First-principles data

Zr2VNi3 (space group R-3m) / HSE06 / density of states within about 0.2 eV of the Fermi level 0.826 states/eV per atom
GdOCl (space group P4/nmm) / LDA / calculated band gap 2.85 eV
TiPtTe4 (space group P2/m) / r²SCAN+D3(BJ) / volume 26.8 Å³/atom
tetragonal CrB (space group I4_1/amd), P = 5 GPa / PBEsol+DMFT / calculated band gap 0.00 eV; vs measured: CrB (orthorhombic, Bf type, Cmcm) at ambient pressure: band gap = 0 eV (metallic, no gap)
Ca4AsSe2Cl (space group I4/mmm) / TPSS (remark: doubtful) / mean electron mass 0.41 m_e
Ti6GaN (space group R-3) / HSE06 (remark: doubtful: it includes the strain energy of another functional's geometry) / energy of formation -0.67 eV/atom
Pb2SiS4 (space group Ama2) / LDA / hole mass (harmonic mean over directions) 0.776 m_e
C4H9NO4Se (space group Pc), at 3 GPa / r²SCAN+D3(BJ) / mean electron mass 1.96 m_e
CdGeP2 (space group P-4m2), cell parameters taken from CdSnP2 / HSE06 / density of states within about 0.2 eV of the Fermi level 0.024 states/eV per atom
NiPbH6 (space group R-3m), +2.4% (10-10) biaxial strain / HSE06 / calculated band gap 2.91 eV
Pt2Cu3 (space group R-3m), cell parameters taken from Co2Cu3 / rVV10 / density of states within about 0.2 eV of the Fermi level 0.372 states/eV per atom
Sr3Fe2O4Cl2 (space group I4/mmm) / HSEsol / largest spin moment on one atom 3.687 μB; vs measured: ordered moment = 2.82 μB (for Fe)